formula	symmetry	system	observed	theory	remark	result
magnesium monoxide	#225	biaxially strained by -2.4% in the (111) plane	unstrained MgO (face-centred cubic, Fm-3m): a = 4.213 Å; unstrained MgO (rock salt, Fm-3m): density = 3.579 g/cm³ (293 K, bulk density)	GGA-PBE	-	lattice constant a 4.191 angstrom; D_calc 3.640 g cm⁻³; mean distance to the closest neighbouring atom 2.095 angstrom; shortest Mg nearest-neighbour distance 2.095 angstrom; distance from magnesium to the furthest atom in its first coordination sphere 2.095 angstrom; lattice strain perpendicular to the (111) planes 0.796 %
zinc-blende InP	F-43m	-	highest zone-centre phonon = 304 cm⁻¹ (at room temperature, by Raman scattering, on a single crystal)	PBEsol+D3(BJ)	without LO-TO splitting	maximum zone-center phonon frequency (no LO-TO splitting) 309 cm⁻¹
Re2SSe3	P3m1	-	-	PBE+D3(BJ)	-	average volume per atom 18.3 A^3/atom
GeSiO₄	#4	+1.6% uniaxial deformation along [001], cell otherwise fixed	-	GGA-PBEsol	-	CBM effective mass 0.57 m0
matlockite-type BaFCl	#129	biaxially strained by +2.4% in the (001) plane	-	GGA-PBE	-	static relative permittivity 11.3
BiMn₂ScO₆	#146	-	-	GGA-PBE	-	average volume per atom 11.9 A^3/atom
HfZrN₂	#187	biaxially strained by -2.4% in the (0001) plane	-	PET-MAD-S 1.6 (machine-learned potential)	-	average volume per atom 11.3 A^3/atom
NiAs-type manganese monoselenide	-	biaxially strained by -1% in the (0001) plane	unstrained MnSe (P63mc): volume = 24.70 Å³/atom (diffraction)	GGA-PBE	-	average volume per atom 18.8 A^3/atom
SrMgMnF6	P-31c	-	-	PBE+U	-	average volume per atom 15.0 A^3/atom
Sr₂HfZrO₆	#123	-	-	GW (G0W0 from PBE)	-	theoretical smallest valence-to-conduction band gap at the same k-point 5.370 eV
γ-molybdenum monocarbide	#187	+1% uniaxial deformation along [0001], cell otherwise fixed	-	DFT-LDA	-	lowest optical-branch frequency at the BZ center (negative for an imaginary mode) 537.5 cm⁻¹
open-framework elemental silicon (Si24)	-	-	bulk modulus = 91 GPa (powder, synchrotron X-ray diffraction in a diamond anvil cell)	Stillinger-Weber (force field)	-	compression modulus 88 GPa